Sc4Co2PdZn (space group R-3m) (spins alternating (10-10) planes) was studied in vdW-DF2, where its magnetization M equals 0.00 μB/atom.
CrRu (space group Pm-3m) was studied in rSCAN, where its magnetization M equals 1.08 μB/atom.
monoclinic Co3IrNi2 (space group P2/m, #10) was studied in MS1, where its magnetization M equals 1.15 μB/atom.
cubic Co7Mn (space group Fm-3m, #225) (+1% (110) biaxial strain, out-of-plane dimension fixed) was studied in PBEsol (remark: doubtful), where its magnetization M equals 1.71 μB/atom.
Within PBEsol+SOC, cubic CrPt2Sn (space group Fm-3m, #225) (remark: not the ground state) is found to have a magnetization M of 0.90 μB/atom.
In the lab, UAsSe (P4/nmm) shows a saturation moment per atom of 0.43 μB (4.2 K, spontaneous moment from easy-axis magnetisation). UAsSe (space group P4/nmm) was studied in PBEsol, where its magnetization M equals 0.74 μB/atom.
tetragonal BaLaMn2S5 (space group P4/mmm, #123) (biaxial ε∥ = -0.75%, (001) plane) was studied in r²SCAN, where its magnetization M equals 1.00 μB/atom.
tetragonal NbO4V (space group P-4m2, #115) was studied in r²SCAN, where its magnetization M equals 0.33 μB/atom.
cubic CuGaMn2 (space group F-43m, #216) was studied in r²SCAN, where its magnetization M equals 0.06 μB/atom.
Within LC-ωPBE, Ba3Fe3Si2TaO14 (space group P321) (spins 120° order) is found to have a magnetization M of 0.00 μB/atom.
tetragonal CrO6Sn2 (space group P4_2/mnm, #136) was studied in HSE06, where its magnetization M equals 0.22 μB/atom.
Within PBEsol, tetragonal CaMnP2W (space group I-4m2, #119) is found to have a magnetization M of 0.44 μB/atom.
orthorhombic Al5FePdSr (space group Imm2, #44) was studied in LDA, where its magnetization M equals 0.07 μB/atom.
monoclinic CdMnTe2 (space group Cm, #8) (biaxial ε∥ = -1%, (001) plane) was studied in PBEsol, where its magnetization M equals 0.00 μB/atom.
Within PBEsol+SOC, cubic titanium sesquioxide (space group Ia-3, #206) is found to have a magnetization M of 0.34 μB/atom.
tetragonal InPu2Rh2 (space group P4/mbm, #127) ([100] axis strained uniaxially by +1.6%) was studied in r²SCAN, where its magnetization M equals 1.96 μB/atom.
Within mBEEF, trigonal Co6NiSi2Sn2 (space group P3m1, #156) is found to have a magnetization M of 0.54 μB/atom.
rhombohedral GdHO (space group R-3m, #166) (constrained to the AcOH lattice) was studied in PBEsol, where its magnetization M equals 2.33 μB/atom.
hexagonal CuSnU (space group P6_3/mmc, #194) (biaxial ε∥ = +3%, (0001) plane) was studied in PBEsol+SOC, where its magnetization M equals 0.78 μB/atom.
SrFeCr2O8 (space group P-3m1) (+2% uniaxial strain along [11-20], other dimensions held) was studied in r²SCAN, where its magnetization M equals 0.33 μB/atom.
Within r²SCAN, D019 Fe3Ga (space group P6_3/mmc, #194) (120° spin structure) is found to have a magnetization M of 0.00 μB/atom.
orthorhombic C2GeMn4Sc2Si (space group Amm2, #38) (sheared by +2.25% between the [100] and [001] axes) was studied in PBEsol, where its magnetization M equals 0.44 μB/atom.
tetragonal Co2MoPt (space group I4/mmm, #139) (at 5 gigapascals) was studied in PBEsol, where its magnetization M equals 0.00 μB/atom.
tetragonal Br4Cl2Cs2Rh (space group I4/mmm, #139) was studied in BLYP, where its magnetization M equals 0.10 μB/atom.